Task: estimate the r2SCAN meta-GGA result for Rh<sub>5</sub>BaSb<sub>3</sub> (Cmcm, No. 63).
Answer: ΔE<sub>f</sub> -0.60 eV per atom

Q: What does r2SCAN meta-GGA give for VNbO<sub>5</sub> (P-1, No. 2)?
A: The ΔE<sub>f</sub> is -2.65 eV per atom.

Q: What does HSE06 hybrid DFT give for AuCuRb<sub>2</sub>Br<sub>6</sub> (C2/m, No. 12)?
A: The computed energy band gap is 1.59 eV.

Task: estimate the HSE06 hybrid DFT result for RbLu3Au2O6 (R-3m).
Answer: computed minimum direct band gap 3.60 eV and crystal density 9.53 g/cm3

Task: estimate the HSE06 hybrid DFT result for BiCuSCl2 (Cmcm).
Answer: computed minimum direct band gap 1.64 eV
Measurements on it find an optical gap of 1.25 eV (at an unstated temperature, by diffuse reflectance, on a polycrystalline sample).

Q: What does r2SCAN+U give for RuNiSbO<sub>6</sub> (P-42<sub>1</sub>m, No. 113)?
A: The ΔE<sub>f</sub> is -1.41 eV per atom.

Task: estimate the r2SCAN meta-GGA result for AgTeF<sub>6</sub> (Fm-3m, No. 225).
Answer: ΔE<sub>f</sub> -1.87 eV per atom

Task: estimate the DD-RSH-CAM result for MgN<sub>6</sub> (P2/m, No. 10).
Answer: computed energy band gap 5.85 eV